Simulation summary

β-NaS (P6₃/mmc, #194), under biaxial strain of +3% in the (0001) plane; LDA; volume 21.3 Å³/atom [measured: unstrained NaS (R-3m): volume 26.23 Å³/atom (diffraction)]
CsRbS (R3̄m, #166); HSE06; volume 42.4 Å³/atom